Q: What does Stillinger-Weber (force field) give for HgZn2SeTe2 (space group P3m1) (remark: without LO-TO splitting)?
A: The highest Γ-point phonon frequency is 304 cm⁻¹.

Task: estimate the CHGNet 0.3.0 (machine-learned potential) result for Mg2HgCo3O6 (space group P3m1) (remark: without LO-TO splitting).
Answer: highest Γ-point phonon frequency 448 cm⁻¹

Task: estimate the SevenNet-0 (machine-learned potential) result for L10 FePt (space group P4/mmm) (remark: without LO-TO splitting).
Answer: highest Γ-point phonon frequency 139 cm⁻¹

Task: estimate the PBEsol result for CdZn2O3 (space group Imm2) (+1.5% biaxial strain in the (001) plane, other dimensions held) (remark: without LO-TO splitting).
Answer: highest Γ-point phonon frequency 504 cm⁻¹

Task: estimate the PET-OMat-S (machine-learned potential) result for Mn2NiAuAs2 (space group R3m) (remark: without LO-TO splitting).
Answer: highest Γ-point phonon frequency 251 cm⁻¹

Task: estimate the MACE-MPA-0 (machine-learned potential) result for CuAl (space group Pm-3m) (remark: without LO-TO splitting).
Answer: highest Γ-point phonon frequency 224 cm⁻¹

Task: estimate the r²SCAN result for LiPbP (space group P42/mmc) (remark: without LO-TO splitting).
Answer: highest Γ-point phonon frequency 589 cm⁻¹

Q: What does PBE give for CsCl-type AuZn (+2% biaxial strain in the (001) plane) (remark: without LO-TO splitting)?
A: The highest Γ-point phonon frequency is 131 cm⁻¹.

Task: estimate the rigid-ion Morse (force field) result for ordered Mg0.5Zn0.5O (space group P3m1) (+2% biaxial strain in the (0001) plane) (remark: without LO-TO splitting).
Answer: highest Γ-point phonon frequency 623 cm⁻¹

Task: estimate the PBEsol result for alpha-GaPO4 (remark: without LO-TO splitting).
Answer: highest Γ-point phonon frequency 1152 cm⁻¹

Q: What does PBEsol give for Na4Mg2SeS3 (space group Fmm2) (remark: without LO-TO splitting)?
A: The highest Γ-point phonon frequency is 327 cm⁻¹.

Q: What does PET-OMat-S (machine-learned potential) give for YSn3 (space group Fm-3m) (at 3 GPa) (remark: without LO-TO splitting)?
A: The highest Γ-point phonon frequency is 116 cm⁻¹.

Task: estimate the r²SCAN result for In3Al2P4Sb (space group Cm) (remark: without LO-TO splitting).
Answer: highest Γ-point phonon frequency 425 cm⁻¹

Q: What does PBEsol give for Ga2AlSbAs2 (space group P3m1) (remark: without LO-TO splitting)?
A: The highest Γ-point phonon frequency is 360 cm⁻¹.

Q: What does PBE+D3(BJ) give for ordered ReS0.5Se1.5 (space group P-3m1) (remark: without LO-TO splitting)?
A: The highest Γ-point phonon frequency is 360 cm⁻¹.

Task: estimate the CHGNet 0.3.0 (machine-learned potential) result for ZrO2 (space group P42/nmc) (-2.4% biaxial strain in the (001) plane) (remark: without LO-TO splitting).
Answer: highest Γ-point phonon frequency 610 cm⁻¹
When unstrained ZrO2 (tetragonal, P42/nmc) is measured, the highest zone-centre phonon is 648 cm⁻¹ (powder, Raman spectroscopy).